According to DFT-PBEsol, tetragonal Ag3Au (P4/mmm) (remark: doubtful) has an average vF of 11.71 10⁵ m/s.

At the DFT-r2SCAN level, monoclinic PbSi5Ge4C2 (Cm) shows a unit-cell parameter a of 16.42 Å, a b lattice parameter of 3.734 Å, a lattice parameter c of 7.486 Å, a mass per unit volume of 4.911 g/cm³, a mean nearest-neighbour (NN) spacing of 2.139 Å and an angle β between the conventional lattice vectors a and c of 102.6 °.

At the DFT-PBE level, an isolated sheet of As2Se3 (uniaxial strain εxx = +0.8%, x ∥ shortest lattice vector) shows an ionization potential of 5.0 eV.

According to DFT-PBE, tetragonal ErVO4 (I-4m2) (cell parameters taken from ErNbO4) (remark: doubtful) has a DOS within ~0.2 eV of EF of 0.968 states/eV per atom.

According to DFT-PBE, TaTe4 (P4/mcc) has a unit-cell parameter a of 6.614 Å, a lattice parameter c of 6.916 Å, a mass per unit volume of 7.590 g/cm³ and a mean nearest-neighbour (NN) spacing of 2.894 Å. Experimentally, it has a = 6.515, c = 6.811 Å (X-ray diffraction).

At the DFT-PBE level, rhombohedral Li4CaCdGe2 (R-3m) (biaxially strained by -1% in the (0001) plane) shows a unit-cell parameter a of 4.585 Å, a lattice parameter c of 23.55 Å, a mass per unit volume of 3.781 g/cm³, a mean nearest-neighbour (NN) spacing of 2.723 Å, a shortest Li nearest-neighbour distance of 2.617 Å and a maximum distance from Li to its first-shell neighbors of 3.182 Å.

According to rVV10, tetragonal BaSnBr4 (P4/nmm) (cell parameters taken from PbSnBr4) has an effective mass of electrons of 0.56 m₀.

At the GW (G0W0@PBE) level, tetragonal Rb2Mg2SbBi (P4mm) (under uniaxial strain of +2% in the [001] direction) shows a computed energy band gap of 0.9 eV.

At the DFT-PBE level, monoclinic ordered Hg0.5Zn0.5S (P2) (+2.4% axial strain along [001] at fixed cross-section) shows a reciprocal of the direction-averaged inverse hole effective mass of 0.772 m₀.

At the vdW-DF-cx level, monoclinic MnFe2 (C2/m) (remark: doubtful: it includes the strain energy of another functional's geometry) shows an E_form of 0.0 eV atom⁻¹.

At the DFT-r2SCAN level, tetragonal Ga2AlP3 (I-4m2) (cell parameters taken from Ga2AlAs3) shows an incompressibility of 52 GPa.

At the LDA (VWN) level, an isolated sheet of PtS2 shows a computed energy band gap of 1.7 eV.

At the DFT-PBEsol level, hexagonal Y3TiO6 (P-62m) (biaxially strained by +1% in the (0001) plane) shows a mean atomic volume of 17 A^3/atom.

At the DFT-PBE level, tetragonal IrAl2 (P4/mmm) (biaxially strained by +3% in the (001) plane) shows a strain perpendicular to the (001) plane of -1.067 %.

At the PET-OMAD-S (machine-learned potential) level, trigonal In2AuP3 (P3m1) shows a lowest optical phonon frequency at Γ (imaginary shown as negative) of 37.01 1/cm.

At the DFT-r2SCAN level, tetragonal Ru3PtTiSi5 (P4mm) (remark: doubtful) shows a DOS within ~0.2 eV of EF of 0.238 states/eV per atom.

At the DFT-PBEsol level, VTaNbO6 (C2/m) (remark: doubtful) shows a largest local spin magnetic moment μ_spin of 1.438 μ_B.

At the MACE-MPA-0 (machine-learned potential) level, rhombohedral Al4HfNbC5 (R3m) shows a lowest optical phonon frequency at Γ (imaginary shown as negative) of 91.51 1/cm.

At the PET-OMat-S (machine-learned potential) level, trigonal CuGaS2 (P3m1) shows a mean atomic volume of 19 A^3/atom. When CuGaS2 (I-42d) is measured, the volume is 18.75 Å³/atom (diffraction).

At the DFT-r2SCAN level, orthorhombic BaSrSnPbO6 (Pmm2) (remark: doubtful) shows a mean atomic volume of 15 A^3/atom.

According to DFT (LDA), β-MgCl2 (P-3m1) (biaxially strained by +0.5% in the (0001) plane) has a mean atomic volume of 21 A^3/atom. Measurements on unstrained MgCl2 (P-3m1) find a volume of 22.68 Å³/atom (diffraction).

At the DFT-PBEsol level, orthorhombic Pb4Mn4PAs3 (Pmm2) shows a mean atomic volume of 20 A^3/atom.

At the DFT-PBE level, wurtzite MgSe (P63mc) shows a polycrystalline shear modulus in the Voigt-Reuss-Hill approximation of 15.88 GPa, a VRH Young's modulus of 42.67 GPa, an elastic constant C11 of 68.38 GPa, an elastic constant C12 of 37.40 GPa and an elastic constant C13 of 31.76 GPa.

At the PET-MAD-S 1.6 (machine-learned potential) level, orthorhombic LaInO3 (Pnma) (+2% biaxial strain in the (001) plane) shows a mean atomic volume of 14 A^3/atom. As measured, unstrained LaInO3 (Pnma) has a volume of 13.97 Å³/atom (295 K, diffraction).

At the PET-OMat-S+D3(BJ) (machine-learned potential) level, Y6ScGaN8 (C2/m) (+1% uniaxial strain along [001]) shows a mean atomic volume of 13 A^3/atom.

According to SevenNet-0 (machine-learned potential), tetragonal NaAgCl2 (P4/mmm) has an E_form of -1.2 eV atom⁻¹.

At the optB88-vdW level, cubic Li2PdGa (F-43m) shows a DOS within ~0.2 eV of EF of 0.370 states/eV per atom and an average vF of 8.409 10⁵ m/s.

At the DFT-PBE level, tetragonal HfVO4 (I41md) shows a mean atomic volume of 11 A^3/atom.

According to SevenNet-l3i5 (machine-learned potential), Ti3V3Al2C4 (P3m1) has a lowest optical phonon frequency at Γ (imaginary shown as negative) of 53.55 1/cm.

According to AM05, orthorhombic Sr3Zr2TiO9 (Cmmm) (+1.5% [010]/[100] shear strain) has an effective mass of electrons of 0.62 m₀.

According to DFT-PBE, trigonal PtNiTe2 (P-3m1) (+1.5% axial strain along [1-100] at fixed cross-section) has a DOS within ~0.2 eV of EF of 0.662 states/eV per atom, a strain energy per atom of 1.901 meV/atom and an axial stress under uniaxial loading (tensile positive) of 2.087 GPa.

According to B3LYP, BaSrHfZrO6 (Pmmm) has a computed direct band gap of 5.429 eV.